Simulation summary

DFT-PBEsol gives Mo2Al (space group I4/mmm) (on the lattice of Cr2Al) a DOS within ~0.2 eV of EF of 0.948 states/eV per atom and a Fermi velocity averaged over the Fermi surface of 3.269 10⁵ m/s. DFT-PBE predicts that Sr2ZnN2 (space group I4/mmm) (+2% biaxial strain in the (001) plane, other dimensions held) (remark: without LO-TO splitting) has a highest Γ-point phonon frequency of 625 cm⁻¹. DFT-PBEsol predicts that monoclinic zirconium titanium nickel silicide (ZrTiNi2Si4) (space group Pm, No. 6) (+1.5% biaxial strain in the (010) plane) has a DOS within ~0.2 eV of EF of 0.336 states/eV per atom. DFT (LDA) gives Nd2CuO4 (space group I4/mmm) (-0.75% uniaxial strain along [001]) a DOS within ~0.2 eV of EF of 2.669 states/eV per atom, a spin polarisation in the vicinity of the Fermi level of 97.26 %, a largest atomic spin magnetic moment of 2.700 Bohr magnetons, a strain energy per atom of 0.564 meV per atom and an applied uniaxial stress (σ > 0 for tension) of -1.670 GPa. Measurements on Nd2CuO4 (I4/mmm) find an ordered moment of 1.3 μB (for Nd, roughly, at 0.4 K, by neutron scattering, on a single crystal). PET-MAD-S 1.6 (machine-learned potential) predicts that orthorhombic Ta-Mo compound Ta3Mo5 (space group Pmmm, No. 47) (+3% biaxial strain in the (010) plane) has a strain energy per atom of 26.46 meV per atom and an average in-plane stress (tensile positive) of 8.094 GPa. DFT (r2SCAN) predicts that monoclinic ordered Sc0.5In0.5N (space group C2/m, No. 12) (-1.5% biaxial strain in the (001) plane) has an electron effective mass m* of 0.46 mₑ. DFT-PBEsol predicts that Sc2Y (space group R-3m) has a ρ of 3.837 g cm⁻³, an average nearest-neighbor distance of 3.223 Å, a lattice parameter a of 3.349 Å, a c-axis length of 23.90 Å and an average nearest-neighbor distance at the 12-coordinate Sc site of 3.302 Å. DFT-PBE gives orthorhombic Cu3AsS4 (space group Pmn2_1, No. 31) a V/N of 19 Å^3/atom. Measurements on it find a volume of 18.46 Å³/atom (diffraction). HSE06@PBE gives SnSiS2Se2 (space group C2) a calculated energy gap of 2.6 eV. GFN1-xTB (tight binding) predicts that monoclinic ordered Ga1.5Al0.5O3 (space group Cm, No. 8) (-0.8% biaxial strain in the (001) plane) has a strain energy per atom of 1.098 meV per atom and an average in-plane stress (tensile positive) of -2.011 GPa. SevenNet-l3i5 (machine-learned potential) gives Sc4AlN5 (space group I4/mmm) a lowest zone-centre optic mode frequency (negative when imaginary) of -170.0 cm⁻¹. DFT-PBE gives OsAl2 (space group I4/mmm) (-0.8% biaxial strain in the (001) plane) a V/N of 14 Å^3/atom. SevenNet-l3i5 (machine-learned potential) predicts that a two-dimensional structure of As (+1% uniaxial strain in its plane, at right angles to a shortest lattice vector) has a strain energy per atom of 0.216 meV per atom and a uniaxial stress as force per unit width (positive for tension) of 0.155 N/m. DFT-PBEsol gives LaYTi2O6 (space group P3m1) (on the lattice of LaYSc2O6) a total magnetic moment per atom of 0.2 μB per atom. DFT-PBEsol gives cubic lutetium zirconium nitride (Lu3ZrN4) (space group Pm-3m, No. 221) an E_f of -2.0 eV/atom. GFN1-xTB (tight binding) gives 4H-SiC (-0.8% uniaxial strain along [0001]) (remark: without LO-TO splitting) a highest Γ-point phonon frequency of 771 cm⁻¹. In the lab, unstrained SiC (3-layer polytype, F-43m) shows a highest zone-centre phonon of 795 cm⁻¹ (Raman). DFT-PBEsol predicts that orthorhombic barium strontium titanium oxide (BaSrTi2O6) (space group Amm2, No. 38) has an electron effective mass m* of 0.63 mₑ. BLYP predicts that AuCu5Sn6 (space group C2/m) (-1.5% biaxial strain in the (010) plane) has a DOS within ~0.4 eV of EF of 0.380 states/eV per atom. PBE+D3(BJ) predicts that trigonal Se (space group P3221) (-3% uniaxial strain along [1-100]) has a lattice parameter a of 3.979 Å, a c-axis length of 5.165 Å, a ρ of 5.449 g cm⁻³, an average nearest-neighbor distance of 2.447 Å, a minimum first-shell distance around Se of 2.447 Å and a distance from selenium to the furthest atom in its first coordination sphere of 2.456 Å. Experiment gives unstrained Se (P3121) a = 4.366, c = 4.954 Å (powder, X-ray diffraction reference card). Experiment gives unstrained Se (grey, P3121) a density of 4810 kg/m³. PBEsol+U gives trigonal strontium cerium oxide (SrCeO3) (space group P3m1, No. 156) (-3% biaxial strain in the (0001) plane, other dimensions held) (remark: doubtful) a hole effective mass (harmonic mean over directions) of 2.651 mₑ. r2SCAN+D3(BJ)-ATM gives SnPt3SSe7 (space group Pm) (remark: doubtful: it relaxed to a cell whose proportions differ from the given one's by over 8%) a V/N of 23 Å^3/atom. MACE-MPA-0 (machine-learned potential) gives cubic Ti-Nb compound TiNb (space group Pm-3m, No. 221) a V/N of 18 Å^3/atom. PW91 gives Ba2LaTaO6 (space group R-3) (remark: doubtful) a hole effective mass (harmonic mean over directions) of 2.111 mₑ. DFT-PBE predicts that monoclinic GeSiN2O (space group Cm, No. 8) (+1.5% uniaxial strain along [010]) has a calculated energy gap of 3.3 eV.